Compound & Space group & System & measured & Functional & Remark & Result \\
\hline
orthorhombic Np-Al compound NpAl4 & Imma & - & a = 4.42 Å (X-ray diffraction, on the paper's own axes), density 6.037 g/cm³ (X-ray density) & DFT-PBEsol & not the ground state & unit-cell parameter a 4.396 Å; cell parameter along the b axis 6.043 Å; unit-cell parameter c 13.72 Å; ρ 6.288 g/cm^3; nearest-neighbor distance averaged over all atoms 2.760 Å; separation of the closest pair of atoms 2.603 Å \\
hexagonal Ta2CN & P-6m2 & - & - & DFT-r2SCAN & - & unit-cell parameter a 2.994 Å; unit-cell parameter c 5.744 Å; ρ 14.45 g/cm^3; nearest-neighbor distance averaged over all atoms 2.241 Å; separation of the closest pair of atoms 2.234 Å \\
Fe14AlSi & P4/mmm & - & - & DFT-r2SCAN & - & unit-cell parameter a 5.753 Å; unit-cell parameter c 5.667 Å \\
tetragonal Ga7N2P5 & I-4m2 & substitutional Cd on the Ga site (CdGa) (site 4 of 4), 7.14% Cd & - & DFT-r2SCAN & - & unit-cell parameter a 3.670 Å; unit-cell parameter c 36.66 Å; mean dopant-site bond length (CN = 4) 2.475 Å; per-atom volume change ΔV/V0 1.483 % \\
monoclinic Zr-Fe-Al compound ZrFe4Al8 & C2/m & - & - & DFT-r2SCAN & - & unit-cell parameter a 9.924 Å; cell parameter along the b axis 8.601 Å; unit-cell parameter c 4.952 Å \\
hexagonal KAs4O6Br & P6/mmm & - & a = 5.257, c = 8.955 Å (X-ray diffraction) & DFT-r2SCAN & - & unit-cell parameter a 5.267 Å; unit-cell parameter c 9.031 Å \\
Cs2Cu2SSe & Amm2 & - & - & DFT-HSE06 & - & unit-cell parameter a 5.234 Å; cell parameter along the b axis 5.449 Å; unit-cell parameter c 15.27 Å \\
tetragonal Rh-Pb compound RhPb2 & I4/mcm & - & a = 6.65, c = 5.85 Å (CuAl2 type (C16)) & DFT-r2SCAN & - & unit-cell parameter a 6.728 Å; unit-cell parameter c 5.876 Å; ρ 12.92 g/cm^3; nearest-neighbor distance averaged over all atoms 2.909 Å; average distance d_avg from Pb to the 15 nearest atoms 3.362 Å \\
trigonal In6N3PAs2 & P31m & - & - & DFT-r2SCAN & - & unit-cell parameter a 6.712 Å; unit-cell parameter c 6.493 Å; ρ 5.977 g/cm^3; nearest-neighbor distance averaged over all atoms 2.290 Å; separation of the closest pair of atoms 2.169 Å \\
Hf3C2Sn & P63/mmc & Bi substituting for Sn, 1 in 6 & - & DFT-r2SCAN & - & unit-cell parameter a 3.333 Å; unit-cell parameter c 19.68 Å; mean dopant-site bond length (CN = 12) 3.213 Å; per-atom volume change ΔV/V0 0.422 % \\
anti-ThCr2Si2-type La2BiO2 & - & substitutional Mg on the Bi site (MgBi), 11.1% Mg & - & DFT-r2SCAN & - & unit-cell parameter a 4.095 Å; unit-cell parameter c 14.08 Å; mean dopant-site bond length (CN = 20) 3.908 Å; per-atom volume change ΔV/V0 -0.271 % \\
monoclinic La-Sn compound LaSn & P21/m & - & - & DFT-r2SCAN & - & unit-cell parameter a 4.843 Å; cell parameter along the b axis 4.444 Å; unit-cell parameter c 6.470 Å; ρ 6.625 g/cm^3; nearest-neighbor distance averaged over all atoms 3.186 Å; average distance d_avg from La to the 7 nearest atoms 3.414 Å \\
2H-GaP & - & substitutional Bi on the Ga site (BiGa), 6.25% Bi & - & DFT-HSE06 & - & unit-cell parameter a 3.903 Å; unit-cell parameter c 6.395 Å; mean dopant-site bond length (CN = 4) 2.717 Å; per-atom volume change ΔV/V0 3.163 % \\
rhombohedral Ca4N2BrI & R-3m & substitutional O on the Br site (OBr), 1 in 4 & - & DFT-r2SCAN & - & unit-cell parameter a 3.752 Å; unit-cell parameter c 41.25 Å; mean dopant-site bond length (CN = 6) 2.761 Å; per-atom volume change ΔV/V0 -2.551 % \\
trigonal LaCu2P2 (lanthanum copper phosphide) & P-3m1 & - & - & DFT-r2SCAN & - & unit-cell parameter a 3.976 Å; unit-cell parameter c 6.727 Å; ρ 5.913 g/cm^3; nearest-neighbor distance averaged over all atoms 2.469 Å; separation of the closest pair of atoms 2.343 Å \\
tetragonal HfZrO4 (hafnium zirconium oxide) & I41/amd & - & - & DFT-HSE06 & - & unit-cell parameter a 5.049 Å; unit-cell parameter c 10.10 Å; ρ 8.612 g/cm^3; nearest-neighbor distance averaged over all atoms 2.182 Å; separation of the closest pair of atoms 2.179 Å \\